First-principles data

rev-vdW-DF2 run on In2AsSb [Pmn21], (100) surface, 9.1 Å film finished: calculated bandgap = 0.6 eV; vs observed: InAs0.50Sb0.50 (alloy, zinc blende, F-43m): band gap = 0.11 eV (film, 5 K, magneto-infrared transmission)
r2SCAN+rVV10 run on Pb2SnSe3(100) [No. 71], 8.5 Å thick (remark: doubtful: it includes the strain energy of another functional's geometry) finished: surface energy = 0.4 J m-2
LDA run on Ge5SiAsP5, sulfur substituting for phosphorus (site 2 of 5) in a sheet, 10% S-doped (remark: doubtful) finished: work function Φ = 4.4 eV
MACE-MPA-0 (machine-learned potential) run on W2Mo(001) [No. 139], 4.7 Å thick finished: surface energy = 4.0 J m-2
PBEsol run on FePdAs2Se2 [P21], (100) surface, 5.8 Å film (remark: doubtful) finished: electron affinity χ = 4.6 eV
r2SCAN run on Rb2Au2ICl5 [No. 1] finished: theoretical density = 4.581 g/cm^3, avg. NN distance rNN = 2.571 angstrom, unit cell dimension a = 7.139 angstrom, b-axis lattice constant = 7.200 angstrom, c lattice constant = 7.974 angstrom, ⟨dNN⟩ for I = 2.668 angstrom
r2SCAN run on As4SeS5, sheet finished: ionization energy = 6.2 eV
PBE run on TiSSe [P63mc], sheet, 2 layers (remark: doubtful) finished: ionization energy = 6.2 eV
PBEsol run on ZrSiC2 [R3m], (11-20) surface, 4.9 Å film finished: work function Φ = 3.6 eV
TPSS run on HfTiO4(100) [No. 31], 3.9 Å thick (remark: doubtful: it includes the strain energy of another functional's geometry) finished: surface energy = 0.5 J m-2
PBEsol run on D03-ordered Fe3Al(110), 4.0 Å thick finished: D(E) averaged from about 0.2 eV below to about 0.2 eV above EF = 0.808 states/eV per atom, spin polarisation in the vicinity of the Fermi level = -5.97 %, maximum local spin moment = 2.297 Bohr magnetons
HSE06@PBE run on theta-Al2O3 [C2/m], (100) surface, 17.4 Å film finished: calculated bandgap = 6.0 eV; vs observed: bulk Al2O3 (θ, C2/m): band gap = 7.4 eV
AM05 run on Cd2NF [R-3m], (11-20) surface, 3.5 Å film finished: D(E) averaged from about 0.2 eV below to about 0.2 eV above EF = 0.361 states/eV per atom
PBE run on Ga3AlAs4 [No. 8], neutral gallium vacancy defect (site 1 of 3), 32-site supercell finished: mean outward relaxation of the nearest neighbours around the defect = -0.172 angstrom, maximum host-atom displacement = 0.195 angstrom
PBE run on CsCl-type TiRu(110), 6.5 Å thick finished: calculated bandgap = 0.0 eV; vs observed: bulk TiRu (B2, Pm-3m): band gap = 0 eV (a metal, no gap)
PBEsol run on damiaoite (PtIn2) finished: D(E) averaged from about 0.4 eV below to about 0.4 eV above EF = 0.376 states/eV per atom
LDA run on Ga3AlN3P [No. 156] finished: D(E) averaged from about 0.4 eV below to about 0.4 eV above EF = 0.065 states/eV per atom
r2SCAN run on AgCu(11-20) [No. 166], 5.5 Å thick finished: surface energy = 1.2 J m-2
PET-MAD-S 1.6 (machine-learned potential) run on TaPtAl2(010) [No. 26], 11.3 Å thick finished: surface energy = 2.4 J m-2
PBE run on MoN [No. 194], oxygen substituting for nitrogen, 1/16 substitution finished: energy of substitution = -0.5 eV
PET-OMat-S (machine-learned potential) run on cubic BaSnO3 [No. 221], titanium substituting for tin, 1/8 substitution finished: energy of substitution = -4.4 eV
rev-vdW-DF2 run on FeRhGe [P-62m] (remark: doubtful: it includes the strain energy of another functional's geometry) finished: enthalpy of formation = -0.2 eV per atom
HSE06@PBE run on orthorhombic GeS [No. 62], sheet, 3-layer finished: calculated lowest direct band-gap energy E_dir = 1.983 eV; vs observed: bulk GeS (Pnma): smallest direct gap = 1.6 eV (single crystal, room-temperature absorption)
PBE+D3 run on SnSiO4 [No. 65], nitrogen substituting for oxygen (4-fold site), 1/16 substitution (remark: doubtful: it includes the strain energy of another functional's geometry) finished: energy of substitution = 3.9 eV